DFT results

DFT (r2SCAN) predicts that Ag$_5$SbS$_4$ in C2/m, no. 12 has a cell volume per atom of 20.1 Å³ per atom. Experiment gives Ag5SbS4 (Cmc21) a volume of 21.06 Å³/atom (diffraction).
DFT (r2SCAN) predicts that Mg$_2$GeSe$_4$ in Fd$\bar{3}$m, no. 227 has a cell volume per atom of 23.0 Å³ per atom.
DFT-PBEsol predicts that strontium zirconium selenide in Pnma, no. 62 (ε_[001] = +1%, uniaxial) has a cell volume per atom of 25.0 Å³ per atom.
MACE-MPA-0 (machine-learned potential) gives InGaCuO$_4$ in R3m, no. 160 a cell volume per atom of 12.0 Å³ per atom.
PET-OMat-S (machine-learned potential) gives Mg2Lu2Pt3 in R-3m a cell volume per atom of 20.3 Å³ per atom.
PET-OMat-S (machine-learned potential) gives rocksalt erbium phosphide (+3.6% (110) biaxial strain) (remark: not the ground state) a cell volume per atom of 23.2 Å³ per atom.
DFT-PBEsol gives beta1-trinickel silicide a cell volume per atom of 10.4 Å³ per atom.
DFT-PBEsol predicts that Fe$_2$Se$_3$O$_{12}$ in P2$_1$/c, no. 14 (remark: not the ground state) has a cell volume per atom of 13.6 Å³ per atom.
r2SCAN+D3(BJ) predicts that C$_{28}$H$_{12}$F$_4$N$_4$O$_2$S$_2$ in P$\bar{1}$, no. 2 (at 3 gigapascals) (remark: doubtful: the cell isn't fully relaxed) has a cell volume per atom of 9.6 Å³ per atom. As measured, C28H12F4N4O2S2 (P-1) at ambient pressure has a volume of 11.58 Å³/atom (298 K, diffraction).
hybrid DFT (HSE06) predicts that CuZrN$_2$ in P3m1, no. 156 has a cell volume per atom of 12.0 Å³ per atom.
DFT (r2SCAN) gives Ca2Al3Ga5 in Amm2 a cell volume per atom of 20.4 Å³ per atom.
OFR2 gives TaWN in P4/nmm, no. 129 a cell volume per atom of 12.4 Å³ per atom.
DFT (r2SCAN) gives ZrCo$_2$NiSi$_5$ in P3m1, no. 156 a cell volume per atom of 13.9 Å³ per atom.
DFT-PBEsol gives PbCd4Se2Te3 in I-4m2 a cell volume per atom of 33.8 Å³ per atom.
WC predicts that AuSn4InSb4 in P2 (at 1.5 GPa) has a cell volume per atom of 26.4 Å³ per atom.
DFT-PBEsol predicts that CoAg in R$\bar{3}$m, no. 166 (FM spin arrangement) has a cell volume per atom of 13.7 Å³ per atom.
SevenNet-0 (machine-learned potential) predicts that AlGa$_3$Si$_4$O$_{14}$ in P1, no. 1 has a cell volume per atom of 11.3 Å³ per atom.
DFT-PBEsol predicts that K$_2$LiCuPbO$_4$ in Cm, no. 8 has a cell volume per atom of 14.4 Å³ per atom.
PET-MAD-S 1.6+D3(BJ) (machine-learned potential) gives K$_2$TeBr$_4$I$_2$ in C2/m, no. 12 (-2% (010) biaxial strain) a cell volume per atom of 35.4 Å³ per atom.
PET-OMat-S (machine-learned potential) gives ZrPtGe in Pnma, no. 62 (-1% (001) biaxial strain) a cell volume per atom of 17.2 Å³ per atom. When unstrained ZrPtGe (Pnma) is measured, the volume is 16.91 Å³/atom (295 K, diffraction).
MACE-MPA-0 (machine-learned potential) predicts that Au$_3$GaSbBi in P2$_1$/m, no. 11 has a cell volume per atom of 22.8 Å³ per atom.
DFT-PBEsol predicts that brownmillerite Sr$_2$Fe$_2$O$_5$ in Pbcm, no. 57 (ε_[010] = -0.8%, uniaxial) has a cell volume per atom of 12.8 Å³ per atom. Experiment gives unstrained Sr2Fe2O5 (Ima2) a volume of 13.57 Å³/atom (diffraction).
HISS gives V$_6$AlSn in Pm$\bar{3}$, no. 200 a cell volume per atom of 13.9 Å³ per atom.
DFT (r2SCAN) gives RbKInSb in P-6m2 (remark: doubtful) a cell volume per atom of 39.3 Å³ per atom.